Simulation summary

Al$_{2}$GaInP$_{4}$ in P$\bar{4}$m2 by HSE06@PBE -> calculated electronic band gap 2.28 eV
Cu2HgSnO4 in I-42m by PBE (remark: doubtful: it includes the strain energy of another functional's geometry) -> formation energy per atom -0.62 eV/atom
Ti$_{2}$ZrN$_{3}$ in I4/mmm by PBEsol -> DOS within ~0.2 eV of E$_{F}$ 0.381 states/eV per atom, Voigt–Reuss–Hill shear modulus 175.1 GPa, Young's modulus (Voigt–Reuss–Hill average) 433.6 GPa, elastic constant C$_{11}$ 512.8 GPa, elastic constant C$_{12}$ 211.6 GPa, elastic constant C$_{13}$ 116.5 GPa
AlGa$_{3}$N$_{4}$ in P3m1 by PBE -> unit cell dimension a 3.195 Å, c-axis length 10.39 Å, mass per unit volume 5.282 g/cm³, mean NN distance 1.942 Å
GaBNSb in P$\bar{6}$m2 by PBE+D3(BJ) -> formation energy per atom 0.64 eV/atom
PbTi$_{2}$SrO$_{6}$ in P4/mmm, at 2 GPa by revTPSS -> calculated E$_{g}$ (direct) 2.158 eV
cubic cesium hexafluoroaluminate, +1% uniaxial strain along [110], other dimensions held by r²SCAN (remark: doubtful: differences from other cells or methods may come from unequal k-meshes, smearings or other settings) -> static dielectric constant κ 9.9
Ba2YCu5S6 in C2/m, +1.5% biaxial strain in the (100) plane, other dimensions held by PBE -> m$_{e}$* 0.59 mₑ
LiBe2Ge2 in P4/nmm by PET-OMAD-S (machine-learned potential) -> K$_{0}$ 71 GPa
MoWS$_{4}$ in Cc by rev-vdW-DF2 -> mass per unit volume 6.317 g/cm³, mean NN distance 2.411 Å, unit cell dimension a 12.84 Å, b-axis length 6.345 Å, c-axis length 5.495 Å, lattice parameter β (conventional cell) 106.6 °
ZnMgO$_{2}$ in P3m1 by GW (G0W0 from LDA) -> calculated E$_{g}$ (direct) 3.734 eV; vs expt.: ZnMgO2 (alloy, P63mc): band gap = 4.5 eV (film)
TaHf in P4/mmm by AM05 -> cell volume per atom 19.5 Å³ per atom